* CaNi₂Sn (No. 194): DFT-r2SCAN formation energy -0.33 eV/atom
* Sc₅TiAu₆ (No. 71): DFT-r2SCAN formation energy -0.77 eV/atom
* TlCu₃S₂ (No. 12): DFT-r2SCAN formation energy -0.29 eV/atom; vs measured: formation enthalpy = -159 kJ/mol (298 K, EMF)
* Ba₄GeP₄ (No. 137): r2SCAN+rVV10 formation energy -1.12 eV/atom
* Ca₂Pt₇ZnP₃ (No. 119): DFT-r2SCAN formation energy -0.93 eV/atom
* RbMnSn2Cl8 (P-1): r2SCAN+U+rVV10 formation energy -1.38 eV/atom
* CaPd2Sb2 (P4/nmm): DFT-r2SCAN formation energy -0.75 eV/atom
* Cs₃RbMg₂Br₈ (No. 164): r2SCAN+rVV10 formation energy -1.86 eV/atom
* TbOI (No. 129): r2SCAN+rVV10 formation energy -3.08 eV/atom
* Sr2Ag6Sn (P-3m1): DFT-r2SCAN formation energy -0.25 eV/atom
* BaMnF₅ (No. 15): r2SCAN+U formation energy -3.42 eV/atom
* Rh₃ZnIn₂ (No. 123): DFT-r2SCAN formation energy -0.52 eV/atom
* SrRh₂Cu₄ (No. 139): DFT-r2SCAN formation energy -0.04 eV/atom
* La4Pd3Au (Pmm2): DFT-r2SCAN formation energy -0.85 eV/atom
* Sr₃Ag₂Au (No. 65): DFT-r2SCAN formation energy -0.41 eV/atom
* IrIn4S (Imma): DFT-r2SCAN formation energy -0.32 eV/atom